Q: What does r²SCAN give for Mg4TiSiO8 in P3m1?
A: The atomic volume is 10.8 Å3/atom.

Q: What does MACE-MPA-0 (machine-learned potential) give for orthorhombic GaInSeTe in Amm2, orthorhombic?
A: The atomic volume is 29.5 Å3/atom.

Task: estimate the PET-MAD-S 1.6 (machine-learned potential) result for hexagonal In2Te3 in P61, hexagonal.
Answer: atomic volume 36.6 Å3/atom
As measured, In2Te3 (F-43m) has a volume of 35.18 Å³/atom (diffraction).

Q: What does DFT-LDA give for stannite SnZnCu2Se4 (+0.8% (001) biaxial strain)?
A: The atomic volume is 22.2 Å3/atom.
When unstrained SnZnCu2Se4 (I-42m) is measured, the volume is 22.93 Å³/atom (diffraction).

Task: estimate the r²SCAN result for orthorhombic NbTaO5 in Cmmm, orthorhombic.
Answer: atomic volume 18.8 Å3/atom

Task: estimate the GGA-PBE result for hexagonal AuLuGe in P63mc, hexagonal (uniaxial [0001] strain of -1%).
Answer: atomic volume 20.4 Å3/atom
In the lab, unstrained AuLuGe (P63mc) shows a volume of 19.68 Å³/atom (diffraction).

Task: estimate the PET-OMat-S (machine-learned potential) result for tetragonal AgScRb2Cl6 in P4/mmm, tetragonal.
Answer: atomic volume 29.6 Å3/atom

Q: What does GGA-PBEsol give for orthorhombic In2SbCl in Pmn21, orthorhombic (uniaxial [010] strain of -1%)?
A: The atomic volume is 28.6 Å3/atom.